Calculated properties

| formula | space group | system | measured | functional | remark | result |
|---|---|---|---|---|---|---|
| orthorhombic AlGa₂N₃ | Cmc2₁ | uniaxial strain ε = -4.5% along [001] | - | GLLB-SC | - | average electron effective mass 0.26 m₀ |
| Nb3Cr2Mo3 | Immm | - | - | r2SCAN | - | density of states N(E) averaged over approximately EF ± 0.2 eV 0.541 states/eV per atom |
| rhombohedral S₆Sn₂Zr | R3̄ | - | - | r2SCAN+D3(BJ) | - | D_calc 4.136 g/cm3; mean NN distance 2.568 Å; a-axis lattice constant 6.368 Å; c 17.87 Å; average nearest-neighbor distance at the 6-coordinate Zr site 2.594 Å |
| triclinic C₂₂H₄F₈O₂ | P1̄ | - | volume = 11.08 Å³/atom (296 K, diffraction) | r2SCAN+D3(BJ) | - | mean atomic volume 10.5 Å3/atom |
| tetragonal AlMnPd₂ | P4/mmm | - | - | PBEsol | not the ground state | D_calc 8.673 g/cm3; mean NN distance 2.670 Å; a-axis lattice constant 3.983 Å; c 3.557 Å; average nearest-neighbor distance at the 12-coordinate Pd site 2.719 Å |
| rhombohedral Au₈F₆S | R3̄ | - | - | PET-MAD-S 1.6+D3(BJ) (machine-learned potential) | - | second-order elastic constant C44 13.42 GPa; Poisson's ratio (Hill) 0.448; longitudinal wave velocity of the polycrystalline aggregate 2.997 km/s; polycrystalline transverse sound velocity 0.923 km/s; elastic-constant Debye temperature TD 123.8 K |
| high-pressure clinoenstatite (magnesium metasilicate) | C2/c | +5.4% shear deformation between [001] and [010] | - | PBEsol | - | average electron effective mass 0.41 m₀ |
| TaIr3Al2 | P4/mmm | - | - | HSE06 | - | lowest zone-center optical phonon frequency (negative if imaginary) 89.22 cm⁻¹ |
| cubic Ag₃HfNaTe₄ | P4̄3m | - | - | PBEsol | - | computed Eg^dir 2.003 eV |
| monoclinic Ni₂ScY₅Zn₄ | C2/m | biaxially strained by +3% in the (001) plane | - | r2SCAN | - | computed Eg 0.00 eV |
| KNaPH | P3m1 | - | - | AM05 | - | average electron effective mass 0.27 m₀ |
| Be3Zn3S4Te2 | P3m1 | - | - | PBEsol | without LO-TO splitting | highest-frequency Γ mode without LO–TO splitting 619 cm⁻¹ |
| 2H-tungsten telluride | P6₃/mmc | under 1 GPa | - | LDA | - | median photon energy of the optical transitions 3.305 eV |
| hexagonal CuLa₃PbS₇ | P6₃ | - | - | HSE06 | - | formation energy from the elements -1.63 eV/atom |
| tetragonal Cd₄MnRh₂ | P4/mmm | lattice parameters set to MnRh₂Ga₄ values | - | SevenNet-l3i5 (machine-learned potential) | - | Voigt–Reuss–Hill shear modulus 23.84 GPa; Young's modulus E in the Hill approximation 68.57 GPa; second-order elastic constant C11 275.4 GPa; second-order elastic constant C12 102.1 GPa; second-order elastic constant C13 172.4 GPa; second-order elastic constant C33 227.2 GPa |
| orthorhombic AlCoNO | Pmc2₁ | - | - | MACE-MPA-0 (machine-learned potential) | not the ground state | lowest zone-center optical phonon frequency (negative if imaginary) 75.19 cm⁻¹ |
| trigonal N₃TiVZr | P3m1 | (0001) biaxial strain, ε∥ = +2.4%, ε⊥ = 0 | - | LDA | - | density of states N(E) averaged over approximately EF ± 0.2 eV 0.566 states/eV per atom |
| rhombohedral BaNbO₆ScSr | R3 | - | - | LAK | - | formation energy from the elements -3.42 eV/atom |
| tetragonal ordered Cu₃Sn₀.₅Ge₀.₅ | P4/mmm | - | - | PET-OMat-S (machine-learned potential) | - | second-order elastic constant C44 38.99 GPa; Poisson's ratio (Hill) 0.377; longitudinal wave velocity of the polycrystalline aggregate 4.197 km/s; polycrystalline transverse sound velocity 1.866 km/s; elastic-constant Debye temperature TD 262.2 K |
| tetragonal Fe₆Ni₇Pt | P4/mmm | under 6 GPa | - | PBEsol | - | magnetic moment per atom 1.40 Bohr magnetons per atom |
| tetragonal Pt₃Sb₄Sr₂Zr | P4̄m2 | - | - | r2SCAN+rVV10 | - | computed Eg 0.00 eV |
| hexagonal B₂CeCo₃ | P6/mmm | - | - | r2SCAN | - | density of states N(E) averaged over approximately EF ± 0.2 eV 0.481 states/eV per atom |
| triclinic C₆H₁₆O₁₄ | P1̄ | biaxially strained by -1% in the (001) plane | - | r2SCAN+D3(BJ) | - | average electron effective mass 0.67 m₀ |
| cubic krypton | Fm3̄m | under 6 GPa | Kr (solid, Fm-3m) at ambient pressure: band gap = 11.6 eV (single crystal) | r2SCAN+D3(BJ) | - | computed Eg^dir 8.619 eV |
| triclinic HgPb₃Te₄ | P1 | - | - | r2SCAN | - | mean atomic volume 34.8 Å3/atom |
| tetragonal Ag₃Ba₂In₄Li | P4̄m2 | - | - | SCAN | - | mean atomic volume 26.6 Å3/atom |
| cubic Rb₃TaTe₄ | I4̄3m | biaxially strained by +1.2% in the (001) plane | - | PBEsol | - | hole conductivity effective mass (directional harmonic mean) 0.800 m₀; strain energy Es 1.005 meV per atom; mean in-plane stress σ∥ (positive = tensile) 0.339 GPa |
| orthorhombic Al₂Au₂InP₅ | C222₁ | lattice parameters set to InGa₂Al₂P₅ values | - | r2SCAN | - | mean NN distance 2.376 Å; average nearest-neighbor distance at the 4-coordinate Au site 2.399 Å |
| monoclinic As₃NRu₂ | Pm | - | - | HSE06 | doubtful: it includes the strain energy of another functional's geometry | formation energy from the elements -0.10 eV/atom |
| monoclinic CdO₃Sr₂ | C2/c | - | - | MACE-MPA-0 (machine-learned potential) | - | compression modulus 91 GPa |
| hexagonal AuC₂GeHf₄ | P6̄m2 | biaxially strained by +1.5% in the (0001) plane | - | r2SCAN | - | density of states N(E) averaged over approximately EF ± 0.2 eV 0.426 states/eV per atom; strain energy Es 6.990 meV per atom; mean in-plane stress σ∥ (positive = tensile) 4.500 GPa |
| monoclinic ordered GeSe₀.₇₅Te₀.₂₅ | Pm | - | - | rev-vdW-DF2 | - | mean atomic volume 24.7 Å3/atom |